Simulation summary

Formula  Symmetry  Case  Theory  Theoretical smallest direct gap [eV]  measured
BiSbSe₂I₂  Pmn2₁, #31  -  HSE06@PBE  2.030  -
KSrHfBiO₆  F4̄3m, #216  biaxial ε∥ = +0.75%, (111) plane  vdW-DF-cx  0.964  -
indium gallium zinc oxide (InGaZnO₄)  R3m, #160  biaxial ε∥ = -2.4%, (0001) plane  DFT (PBEsol)  1.158  unstrained InGaZnO4 (R-3m): band gap 3.5 eV (single crystal)
P-copper tungsten sulfide  -  biaxial ε∥ = -1.5%, (001) plane  PBE0  3.304  -
In₂BSbAs₂  Imm2, #44  under biaxial strain of -2.25% in the (001) plane, other dimensions fixed  HSE06@PBE  1.019  -
InGaPAs  Cm, #8  under biaxial strain of -2.25% in the (001) plane, other dimensions fixed  DFT (PBE)  0.329  -
lead zirconate titanate 50/50 (Pb₂ZrTiO₆)  P4mm, #99  under biaxial strain of +2.4% in the (001) plane, other dimensions fixed  DFT (PBE)  1.972  -
ZnSnO₂  P4mm, #99  under 4 GPa pressure  HSE06@PBE  1.994  -
Y₃Al₂BN₆  P3m1, #156  -  GLLB-SC  3.304  -
BaCaHf₂O₆  P4/mmm, #123  -  HSE06@PBE  5.733  -
Si₃Ge₂Sn  Imm2, #44  -  HSE06@PBE  0.786  -
MgZnO₂  P4̄m2, #115  -  GW (G₀W₀@PBE)  3.588  MgZnO2 (alloy, P63mc): band gap 4.5 eV (film)
barium disulfide (BaS₂)  I4/mmm, #139  -  PBE0  3.081  -
GeSi5C6  P31m  +1% biaxial strain in the (10-10) plane  HSE06 hybrid DFT  3.195  -
1T-HfSe2  P-3m1  +3% biaxial strain in the (0001) plane  GW (G₀W₀@PBEsol)  1.939  unstrained HfSe2 (1T, P-3m1): smallest direct gap 2.02 eV (reflectivity)
InGa₂YN₄  P4̄2m, #111  -  DFT (PBE)  1.231  -